Calculated properties

PET-OMAD-S (machine-learned potential) run on Ga2AlB3N2P4 (Cm), +1.5% biaxial strain in the (001) plane finished: strain energy = 4.403 meV atom⁻¹, half-trace of the in-plane stress tensor (compression negative) = 3.599 GPa
DFT-LDA run on monoclinic silicon carbide (SiC) (C2/m), uniaxial [100] strain of -3.6% finished: V/N = 10.4 Å^3/atom; vs experiment: unstrained SiC (27-layer polytype, R3m): volume 10.34 Å³/atom (diffraction)